DFT results

compound, symmetry, system, method, remark, result, measured
Ni (110), -, thickness t = 8.6 Å, PBEsol, -, density of electronic states g(E) within roughly 0.2 eV on either side of the Fermi level 1.816 states/eV per atom; spin polarization near the Fermi level -80.34 %; largest single-site spin moment (m_max) 0.779 μB, -
AlSe, -, nanosheet, LDA, -, VBM depth below vacuum 6.06 eV, -
HfSnTeSSe2, -, nanosheet, RPBE, doubtful: so small a gap may close between the k-points, calculated Eg 0.04 eV, -
ZrMoN2 (11-20), P-6m2, thickness t = 7.4 Å, r2SCAN, -, density of electronic states g(E) within roughly 0.2 eV on either side of the Fermi level 0.697 states/eV per atom, -
Cd2SSe, P3m1, -, HSE06@PBE, -, calculated width of the largest electronic gap close to EF 1.550 eV; calculated HOMO-LUMO gap 1.550 eV, -
zinc-blende GaN (110), -, thickness t = 4.8 Å, PBE, doubtful: it includes the strain energy of another functional's geometry, γ_surf 1.88 J/m2, -
Cs2CoNiCl6, P-3m1, -, MACE-MPA-0 (machine-learned potential), -, average volume per atom 28.4 Å³/atom, -
AlN, F-43m, "germanium dopant on a nitrogen site (Ge_{N}), substituted fraction x = 1/16", PBEsol, -, calculated width of the largest electronic gap close to EF 1.476 eV; calculated HOMO-LUMO gap 0.000 eV, "undoped AlN (zinc blende, F-43m): band gap 5.34 eV (indirect)"
NiAl7, P-1, "neutral aluminum monovacancy (V_{Al}) (next to 11 Al and 1 Ni), Ni-rich case, periodic cell with 32 atoms", r2SCAN, doubtful: it includes the strain energy of another functional's geometry, defect formation enthalpy ΔHf 0.55 eV, -
GaAl2P3, Imm2, "(100) surface, 7.7 Å film", BLYP+D3(BJ), doubtful: it includes the strain energy of another functional's geometry, γ_surf 1.29 J/m2, -
RuNbO4, Cmmm, -, SevenNet-0 (machine-learned potential), -, average volume per atom 11.6 Å³/atom, -
Zn5SSe3Te (010), Imm2, thickness t = 8.0 Å, SevenNet-l3i5 (machine-learned potential), -, γ_surf 0.31 J/m2, -
chalcopyrite InGaP2 (110), I-42d, thickness t = 6.0 Å, HSE06@PBE, -, calculated minimum direct energy gap 1.429 eV, "bulk InGaP2 (alloy, F-43m): band gap 1.9 eV (295 K)"
BaNiSe2, R-3m, "antimony dopant on a selenium site (Sb_{Se}), substituted fraction x = 1/16", PBE, "doubtful: the moment doesn't fit the electron count, so bands are partly filled on this k-mesh", total spin magnetic moment of the cell 3.465 μB; largest single-site spin moment (m_max) 1.141 μB, -
NiS, -, "film with its surfaces parallel to the (001) planes, approximately 14 Å thick, with Se on the outermost S sites", r2SCAN, -, density of electronic states g(E) within roughly 0.2 eV on either side of the Fermi level 0.714 states/eV per atom, -
NiZrP2 (100), P4/nmm, thickness t = 5.4 Å, AM05, -, work function φ 4.08 eV, -
FeCuCo2Mn2Ni2, P4mm, -, r2SCAN, -, net magnetic moment μ 1.82 μB per atom, -
Li4BaN2 (110), I41/amd, thickness t = 4.1 Å, PBEsol, -, mean nearest-neighbour (NN) spacing 2.002 Å; z_max − z_min of the slab's atomic positions 2.797 Å; minimum atomic pair distance r_min 1.814 Å, -
NbWS4, P-6m2, "neutral Li interstitial, 24-atom cell, from the pure elements", vdW-DF-C09, doubtful: it includes the strain energy of another functional's geometry, defect formation enthalpy ΔHf -1.89 eV, -
Cd4ZnTe5, P1, -, PET-OMAD-S (machine-learned potential), -, average volume per atom 32.9 Å³/atom, -
WMoSi4, P4/mmm, "neutral Mo vacancy, 24-atom cell", PW91, -, density of electronic states g(E) within roughly 0.4 eV on either side of the Fermi level 0.186 states/eV per atom, -
HfMoN2, P-6m2, "(11-20) surface, 7.3 Å film", PET-OMat-S (machine-learned potential), -, γ_surf 1.84 J/m2, -
anticotunnite Na2S, -, "neutral sodium monovacancy (V_{Na}) (4-fold site), 24-atom supercell", PBEsol, -, total spin magnetic moment of the cell 0.931 μB; largest single-site spin moment (m_max) 0.112 μB, -
γ-TiCu (001), -, thickness t = 17.5 Å, PBEsol, -, N(EF) 1.018 states/eV per atom, -
NiAs-type CrTe (10-10), P63/mmc, thickness t = 10.7 Å, PBE, -, work function φ 4.47 eV, -
NbVN2, P3m1, "(11-20) surface, 4.6 Å film", WC, -, density of electronic states g(E) within roughly 0.2 eV on either side of the Fermi level 0.484 states/eV per atom, -
Mg2SnBr6, C2/m, -, PET-OMat-S+D3(BJ) (machine-learned potential), -, average volume per atom 28.9 Å³/atom, -
V5CrSi2, P-4m2, -, LDA, doubtful: it includes the strain energy of another functional's geometry, mixing enthalpy with respect to Pm-3n V3Si and Pm-3n Cr3Si -22.51 meV/atom, -
TaTiSi2, Cmmm, -, PBE, -, a-axis lattice constant 3.571 Å; unit-cell parameter b 4.560 Å; c-axis length 7.539 Å; crystal density 7.709 g cm⁻³; mean nearest-neighbour (NN) spacing 2.579 Å; minimum atomic pair distance r_min 2.561 Å, -
rock-salt CsCl, Fm-3m, -, PBE+D3, -, average volume per atom 43.7 Å³/atom, volume 43.24 Å³/atom (diffraction)
Cs2O6BrCl, Cm, -, PBE+D4, -, CBM effective mass 1.03 m_0, -
Ni2GeSi, Pmn21, -, SevenNet-0 (machine-learned potential), without LO-TO splitting, top zone-centre optical mode 340 cm-1, -